Calculations on MnSnF8 (space group Cmmm) with r2SCAN+rVV10 yield a formation enthalpy of -2.60 eV atom⁻¹.
With DFT (PBE), we obtain for orthorhombic Eu$_{3}$O$_{4}$Br (space group Cmcm) a formation enthalpy of -2.69 eV atom⁻¹. When Eu3O4Br (Cmcm) is measured, the formation enthalpy is -2500 kJ/mol (give or take 0.028, at 298 K, from vapour pressures by Knudsen effusion).
With DFT (r2SCAN), we obtain for Li2FeH4 (space group I4/mmm) a formation enthalpy of -0.26 eV atom⁻¹.
Calculations on orthorhombic Na(HF)$_{2}$F·H$_{2}$O (space group C222$_{1}$) with r2SCAN+rVV10 yield a formation enthalpy of -1.79 eV atom⁻¹.
Calculations on orthorhombic NaH$_{4}$BO$_{4}$ (space group Pba2) with r2SCAN+rVV10 yield a formation enthalpy of -1.63 eV atom⁻¹. When NaH4BO4 (P-1) is measured, the formation enthalpy is -378 kcal/mol (298 K).
Calculations on triclinic AgCoF$_{5}$ (space group P-1) with r2SCAN+U yield a formation enthalpy of -1.79 eV atom⁻¹.
Calculations on monoclinic CaYTi$_{2}$O$_{6}$ (space group P2$_{1}$) with r2SCAN+U yield a formation enthalpy of -3.53 eV atom⁻¹.
With DFT (r2SCAN), we obtain for LiMnIO6 (space group R-3) a formation enthalpy of -1.18 eV atom⁻¹.
With DFT (r2SCAN), we obtain for monoclinic KNaFeO(PO$_{4}$) (space group P2$_{1}$/m) a formation enthalpy of -2.21 eV atom⁻¹.
Calculations on monoclinic FeH$_{2}$F$_{5}$ (space group C2/c) with DFT (r2SCAN) yield a formation enthalpy of -2.10 eV atom⁻¹.
Calculations on cubic Ca$_{3}$GdBi$_{3}$ (space group P2$_{1}$3) with DFT (r2SCAN) yield a formation enthalpy of -1.08 eV atom⁻¹.
With r2SCAN+U, we obtain for trigonal Ag$_{3}$V$_{2}$F$_{14}$ (space group P3) a formation enthalpy of -2.21 eV atom⁻¹.